{"compound": "LaNbO6Sn2", "space_group": "#123", "method": "r2SCAN", "formation energy from the elements [eV per atom]": -1.9}
{"compound": "β-Ti", "method": "PET-OMAD-S (machine-learned potential)", "mean atomic volume [A^3/atom]": 17, "experimental value": "volume 17.68 Å³/atom (298 K, diffraction)"}
{"compound": "BeSTeZn", "space_group": "#8", "system": "under biaxial strain of +1.6% in the (001) plane", "method": "HSE06@PBE", "computed minimum vertical band gap [eV]": 2.692}
{"compound": "O8SiTiZr2", "space_group": "#82", "method": "MACE-MPA-0+D3(BJ) (machine-learned potential)", "minimum optical phonon frequency ω_min at the Γ point (imaginary modes negative) [cm^-1]": 118.9}
{"compound": "Al2GaO6Sc", "space_group": "#146", "method": "MACE-MPA-0 (machine-learned potential)", "mean atomic volume [A^3/atom]": 10}
{"compound": "ordered GaP0.5Sb0.25As0.25", "space_group": "#8", "system": "under biaxial strain of +1.2% in the (001) plane", "method": "PET-OMAD-S (machine-learned potential)", "ΔE vs. the undeformed cell [meV/atom]": 2.403, "mean biaxial stress (tension positive) [GPa]": 1.412}
{"compound": "zinc blende GaSb", "space_group": "#216", "method": "PBE", "mean atomic volume [A^3/atom]": 30}
{"compound": "MoReS4", "space_group": "#164", "method": "rev-vdW-DF2", "mean atomic volume [A^3/atom]": 18}
{"compound": "MoSeTe", "system": "sheet, +0.5% biaxial strain in its plane", "method": "PBE", "remark": "without LO-TO splitting", "ω_max(Γ) [cm^-1]": 314}
{"compound": "CsLi6BiO6", "space_group": "R-3m", "method": "PBE", "D_calc [g/cm3]": 4.922, "average nearest-neighbor distance [Å]": 2.093, "cell parameter a [Å]": 8.644, "cell length c [Å]": 7.500, "average Cs-site bond length (24 nearest neighbors) [Å]": 3.136}
{"compound": "FeSe", "space_group": "P63/mmc", "method": "rev-vdW-DF2", "formation energy from the elements [eV per atom]": -0.1, "experimental value": "formation enthalpy -75 kJ/mol, or -0.39 eV/atom (NiAs type, 298 K)"}
{"compound": "ordered PbHf0.5Zr0.5O3", "space_group": "#99", "system": "under biaxial strain of -1% in the (100) plane", "method": "PBE", "remark": "doubtful", "mh* (harmonic average over directions) [m_0]": 0.568}
{"compound": "ordered InTe0.25Se0.25S0.5", "space_group": "#156", "method": "PET-MAD-S 1.6+D3(BJ) (machine-learned potential)", "elastic stiffness constant C44 [GPa]": 9.37, "Hill-averaged Poisson ratio": 0.278}
{"compound": "ordered InP0.5Sb0.5", "space_group": "#160", "system": "at a pressure of 2 GPa", "method": "optB86b-vdW", "remark": "doubtful", "density of states within about 0.2 eV of the Fermi energy [states/eV per atom]": 0.042}
{"compound": "ordered Ge0.25Si0.75O2", "space_group": "#5", "system": "under biaxial strain of -2% in the (001) plane", "method": "HSE06@PBE", "computed minimum vertical band gap [eV]": 6.581}
{"compound": "wurtzite BAs", "space_group": "P63mc", "method": "r2SCAN", "mh* (harmonic average over directions) [m_0]": 0.280}
{"compound": "AuNi2Sn", "space_group": "#225", "method": "BLYP", "density of states within about 0.2 eV of the Fermi energy [states/eV per atom]": 0.597, "Fermi velocity averaged over the Fermi surface [10⁵ m/s]": 6.099}
{"compound": "ordered In0.25Sc0.75N", "space_group": "#25", "system": "under biaxial strain of +1% in the (001) plane", "method": "r2SCAN", "computed electronic band gap [eV]": 1.8}
{"compound": "NbO8Si2Zr", "space_group": "#119", "method": "PBEsol", "density of states within about 0.4 eV of the Fermi energy [states/eV per atom]": 0.240}
{"compound": "ordered CdSe0.75S0.25", "space_group": "#221", "method": "LAK", "computed electronic band gap [eV]": 0.4}
{"compound": "Pb3HfZr2O9", "space_group": "P3m1", "system": "+3% biaxial strain in the (0001) plane", "method": "PBEsol", "remark": "doubtful", "mh* (harmonic average over directions) [m_0]": 0.871}
{"compound": "MnCo", "space_group": "P-6m2", "method": "MACE-MPA-0 (machine-learned potential)", "remark": "without LO-TO splitting", "ω_max(Γ) [cm^-1]": 182}
{"compound": "AsLi", "space_group": "#123", "method": "LDA (VWN)", "remark": "doubtful", "Fermi velocity averaged over the Fermi surface [10⁵ m/s]": 12.70}
{"compound": "Cl3PSc2", "space_group": "#123", "method": "PBE", "bulk modulus K [GPa]": 61}